{"formula": "RhGe", "sg": "Pm-3m", "xc": "PET-OMat-S (machine-learned potential)", "atomic volume [Å3/atom]": 14.6, "measured": "RhGe (Pnma): volume = 15.01 Å³/atom (diffraction)"}
{"formula": "BiSbSe₃", "case": "atomically thin sheet", "xc": "HSEsol", "computed minimum vertical band gap [eV]": 1.449}
{"formula": "GaInScN₃", "sg": "P-3m1, #164", "xc": "DFT-PBE", "Debye temperature ΘD from the average sound velocity [K]": 564.5}
{"formula": "RuSr₂O₂S₂", "sg": "I4/mmm, #139", "xc": "DFT-PBE", "magnetic moment per atom [Bohr magnetons per atom]": 0.27}
{"formula": "GaInCu₂O₄", "sg": "Pnnm, #58", "case": "(100) biaxial strain, ε = -1%", "xc": "BLYP", "electron effective mass m* [m₀]": 0.42}
{"formula": "Pb₂SnSi₃Ge₆", "sg": "P31m, #157", "case": "(0001) biaxial strain, ε = -2.4%", "xc": "DFT-r2SCAN", "cell parameter a [angstrom]": 7.018, "unit-cell edge length c [angstrom]": 6.963, "density [g cm⁻³]": 5.887, "mean distance to the closest neighbouring atom [angstrom]": 2.489, "distance from lead to the closest atom in its first coordination shell [angstrom]": 2.616, "distance from lead to the furthest atom in its first coordination sphere [angstrom]": 2.667}
{"formula": "GaN", "sg": "P63/mmc", "xc": "DFT-PBE", "atomic volume [Å3/atom]": 10.0, "measured": "GaN (P63mc): volume = 11.52 Å³/atom (diffraction)"}
{"formula": "alpha-Ga4GeO8", "sg": "C2/m", "case": "+2% biaxial strain in the (010) plane", "xc": "PBE0@PBE", "computed minimum vertical band gap [eV]": 4.593}
{"formula": "Zn₂CdTe₃", "sg": "C222, #21", "xc": "PET-OMat-S (machine-learned potential)", "softest optical mode frequency at q = 0 (negative if unstable) [1/cm]": 30.94}
{"formula": "Zr3Ti3In2C2", "sg": "P-4m2", "xc": "LAK", "computed bandgap energy [eV]": 0.00}
{"formula": "TiWSi4", "sg": "Amm2", "xc": "DFT-PBE", "electronic density of states near the Fermi level (within about 0.2 eV) [states/eV per atom]": 0.528}
{"formula": "AuAgSr₂Sb₂", "sg": "P-6m2, #187", "case": "cell parameters taken from Sr₂AgAuBi₂", "xc": "optB88-vdW", "electronic density of states near the Fermi level (within about 0.2 eV) [states/eV per atom]": 0.034}
{"formula": "NbMoHf₂N₄", "sg": "P-6m2, #187", "xc": "WC", "remark": "doubtful: it includes the strain energy of another functional's geometry", "ΔEf [eV per atom]": -1.26}
{"formula": "WTaS₂Se₂", "case": "atomically thin sheet, uniaxial strain of -0.8% in the sheet plane, transverse to the shortest primitive vector", "xc": "PBE+SOC", "electronic density of states near the Fermi level (within about 0.2 eV) [states/eV per atom]": 0.471}
{"formula": "Li3AgAuCl5", "sg": "Imm2", "xc": "PBE+D3(BJ)", "softest optical mode frequency at q = 0 (negative if unstable) [1/cm]": -30.58}
{"formula": "NiMnCoS₄", "sg": "Imma, #74", "xc": "WC", "magnetic moment per atom [Bohr magnetons per atom]": 0.34}